DFT results

At the PBE+D3, Reuss's bound, as under hydrostatic pressure level, magnesite (MgCO3) (R-3c) shows a bulk modulus B_0 of 104 GPa. As measured, MgCO3 (R-3c) has a bulk modulus of 111 GPa (magnesite, single crystal, K0' = 4, high-pressure X-ray diffraction). At the vdW-DF-cx level, alpha-aluminum(III) oxide (R-3c) shows a bulk modulus B_0 of 241 GPa. In experiments on it, the bulk modulus is 253 GPa (trigonal). At the LAK level, K2SO4 (Pnma) shows a bulk modulus B_0 of 42 GPa. At the B3LYP level, burnt lime (CaO) shows a bulk modulus B_0 of 111 GPa. When it is measured, the bulk modulus is 114.7 GPa (lime, single crystal, 298 K, adiabatic). According to HSEsol, Reuss's bound, as under hydrostatic pressure, α-BIBO has a bulk modulus B_0 of 26 GPa. As measured, it has a bulk modulus of 38 GPa (high-pressure powder XRD). At the r²SCAN level, wulfenite (PbMoO4) (I41/a) shows a bulk modulus B_0 of 75 GPa. Experiment gives PbMoO4 (I41/a) a bulk modulus of 71 GPa. At the r²SCAN, Reuss's bound, as under hydrostatic pressure level, O'3-sodium nickel dioxide shows a bulk modulus B_0 of 128 GPa. As measured, it has a bulk modulus of 119.6 GPa (monoclinic Jahn-Teller distorted layered, 290 K, high-pressure neutron powder diffraction). According to HSEsol, potassium iodide (KI) (Fm-3m) has a bulk modulus B_0 of 12 GPa. In the lab, it shows a bulk modulus of 12.7 GPa (4.2 K). According to PBE0, InTi2C MAX phase has a bulk modulus B_0 of 145 GPa. When it is measured, the bulk modulus is 148 GPa (211 MAX phase, hexagonal, powder, 300 K, high-pressure synchrotron XRD in DAC). At the r²SCAN+rVV10, Reuss's bound at 300 K level, α-CsCl (Pm-3m) shows a bulk modulus B_0 of 18 GPa. When it is measured, the bulk modulus is 17.3 GPa (CsCl structure, 300 K). According to LAK, MoB-type tungsten monoboride has a bulk modulus B_0 of 350 GPa. Experimentally, it has a bulk modulus of 381 GPa (powder, radial X-ray diffraction in a diamond anvil cell to 36 GPa). At the PBE+U level, zincochromite (zinc chromite) shows a bulk modulus B_0 of 174 GPa. Experimentally, it has a bulk modulus of 183.1 GPa (spinel). According to r²SCAN+D3, Reuss's bound, as under hydrostatic pressure, rhombohedral dibismuth tritelluride (R-3m) has a bulk modulus B_0 of 27 GPa. As measured, it has a bulk modulus of 37.4 GPa (at room temperature). At the DFT-LDA level, Th3P4-type La3S4 shows a bulk modulus B_0 of 92 GPa. As measured, it has a bulk modulus of 71.3 GPa (experimental value quoted in Table 1). According to PET-MAD, Reuss's bound at 300 K, on a structure that the potential relaxed and DFT didn't, frankdicksonite (barium difluoride) has a bulk modulus B_0 of 57 GPa. Experimentally, it has a bulk modulus of 55.5 GPa (single crystal, 295 K, from single-crystal elastic constants). According to r²SCAN+D3, hcp hafnium metal (P63/mmc) has a bulk modulus B_0 of 113 GPa. In the lab, Hf (P63/mmc) shows a bulk modulus of 108.5 GPa (Voigt-Reuss-Hill average from elastic constants).